First-principles data

Sc2Al (space group P6_3/mmc, #194) ((10-10) plane strained biaxially by +1%) was studied in GGA-PBEsol, where its electronic density of states near the Fermi level (within about 0.2 eV) equals 1.327 states/eV per atom, its elastic strain energy equals 1.788 meV per atom and its mean biaxial stress (tension positive) equals 1.403 GPa.

Within AM05, Hf2Co3Si4 (space group P-3m1, #164) is found to have an electronic density of states near the Fermi level (within about 0.2 eV) of 0.709 states/eV per atom.

Within SCAN, VNbFe4 (space group F-43m, #216) (in the VReFe4 lattice) (remark: doubtful: the cells may be in different spin or electronic states, so their differences needn't come from the stated change) is found to have an electronic density of states near the Fermi level (within about 0.2 eV) of 0.867 states/eV per atom, a spin polarisation of the electronic states near the Fermi level of 39.61 % and a highest spin moment of any atom of 2.108 μ_B.

TiPd austenite (pressurized to 5 GPa) was studied in SCAN, where its electronic density of states near the Fermi level (within about 0.2 eV) equals 1.329 states/eV per atom and its Fermi-surface average of vF equals 3.914 10⁵ m/s.

Ag2CuIn3 (space group P3m1, #156) was studied in OFR2, where its electronic density of states near the Fermi level (within about 0.2 eV) equals 0.333 states/eV per atom.

CaMn2Sb2 (space group P-3m1, #164) (under biaxial strain of +3% in the (0001) plane, other dimensions fixed) was studied in LDA (remark: not the ground state), where its electronic density of states near the Fermi level (within about 0.2 eV) equals 1.280 states/eV per atom, its spin polarisation of the electronic states near the Fermi level equals -53.51 % and its highest spin moment of any atom equals 4.025 μ_B. Experiment gives CaMn2Sb2 (P-3m1) an ordered moment of 3.38 μB (for Mn, by neutron diffraction, on a powder, where another study found 2.8 μB).

Zr2Mo2CrC5 (space group R3m, #160) (under uniaxial strain of -2% in the [0001] direction) was studied in HSE (remark: doubtful: the average over energy may be far from the value at the Fermi level itself, and can even change the other way), where its electronic density of states near the Fermi level (within about 0.2 eV) equals 0.168 states/eV per atom.

Within GGA-PBEsol, Sn3S (space group Pmm2) (+1% biaxial strain in the (001) plane) (remark: doubtful: the k-mesh, or the interpolation on it, may be too coarse) is found to have an electronic density of states near the Fermi level (within about 0.2 eV) of 0.405 states/eV per atom and a Fermi-surface average of vF of 7.028 10⁵ m/s.

W2ReS4Se2 (space group Cm, #8) (pressurized to 4 GPa) was studied in vdW-DF2, where its electronic density of states near the Fermi level (within about 0.2 eV) equals 0.597 states/eV per atom.

Cu3AsS4 (space group P-43m, #215) ((001) plane strained biaxially by -2.4%) was studied in MS2, where its electronic density of states near the Fermi level (within about 0.2 eV) equals 0.244 states/eV per atom.

Within r²SCAN, RuPd2Si4 (space group R-3m, #166) (in the RuNi2Si4 lattice) is found to have an electronic density of states near the Fermi level (within about 0.2 eV) of 0.321 states/eV per atom.

Ta3Ru (space group P4/mmm) (+1.5% biaxial strain in the (001) plane, other dimensions held) was studied in optPBE-vdW, where its electronic density of states near the Fermi level (within about 0.2 eV) equals 0.474 states/eV per atom, its Fermi-surface average of vF equals 5.179 10⁵ m/s, its elastic strain energy equals 12.00 meV per atom and its mean biaxial stress (tension positive) equals 7.318 GPa.